Within PBE+D3, SbAl2PAs2 (Cm) is found to have a formation energy of -0.20 eV per atom.

HFeSe<sub>2</sub> (Pnnm) ((001) in-plane biaxial strain of +2.4%) was studied in DFT-PBEsol, where its volume equals 14.1 Å³ per atom.

Ga3GdO6 (Cm) was studied in MACE-MPA-0 (machine-learned potential), where its formation energy equals -2.34 eV per atom.

Within PW91, Zr<sub>3</sub>TaAl<sub>2</sub>C<sub>2</sub> (P3m1) is found to have a volume of 16.5 Å³ per atom.

AgSbTi<sub>2</sub>O<sub>6</sub> (R3) ((0001) in-plane biaxial strain of -2.25%) was studied in DFT-PBE, where its lattice constant a equals 5.092 Å, its lattice constant c equals 17.85 Å, its density equals 5.237 g/cm³, its mean distance to the nearest neighbour equals 1.974 Å, its shortest distance from O to its first shell of neighbours equals 1.856 Å and its longest distance from O to its first shell of neighbours equals 2.104 Å.

TaNbC2 (P3m1) was studied in MACE-MPA-0 (machine-learned potential) (remark: without LO-TO splitting), where its highest zone-center phonon equals 691 cm⁻¹.

1T-ZrSe<sub>2</sub> was studied in r2SCAN+rVV10, where its shear modulus (Hill average) equals 23.49 GPa, its Young's modulus (Hill average) equals 57.30 GPa, its elastic constant C11 equals 117.8 GPa, its elastic constant C12 equals 24.46 GPa and its elastic constant C13 equals 8.88 GPa.

Pb<sub>6</sub>SeS<sub>5</sub> (C2/m) ((010) biaxial strain, ε<sub>∥</sub> = +1.5%, ε<sub>⊥</sub> = 0) was studied in GLLB-SC, where its electron effective mass equals 0.20 electron masses.

Within DFT-PBEsol, HfMo<sub>2</sub>N<sub>3</sub> (C2/m) (uniaxially strained by -1.6% along [010]) is found to have a theoretical band gap of 0.00 eV.

Within DFT (LDA), GaP (under +3% shear between [110] and [001]) is found to have a hole mass (harmonic mean over directions) of 0.209 m_e. Experiment gives unstrained GaP (F-43m) a hole mass of 0.5 m_e (mean value).

Within LDA (VWN), MoSSe (P-6m2) (under uniaxial strain of -2.4% in the [1-100] direction, other dimensions fixed) is found to have a theoretical band gap of 0.69 eV. When MoSSe (Janus 1H monolayer, P3m1) is measured, the optical gap is 1.75 eV (monolayer, 77 K, photoluminescence).

CuPt-ordered Ga<sub>0.5</sub>Al<sub>0.5</sub>As (R3m) (under uniaxial strain of +3.6% in the [0001] direction, other dimensions fixed) was studied in GW (G₀W₀@PBE), where its theoretical band gap equals 1.40 eV.

NbWS<sub>4</sub> (Cm) (uniaxially strained by -4.5% along [010]) was studied in DFT-r2SCAN, where its theoretical band gap equals 0.00 eV.

Within DFT-PBEsol, Sc<sub>2</sub>AlGaN<sub>4</sub> (Pmmm) (remark: doubtful) is found to have a static dielectric constant of 116.1.

Fe2CoNi2 (I4mm) was studied in PET-OMat-S (machine-learned potential), where its volume equals 11.1 Å³ per atom.

An isolated sheet of GaTe (strained +1.5% along both in-plane axes) was studied in rev-vdW-DF2 (remark: doubtful), where its electron effective mass equals 0.12 electron masses.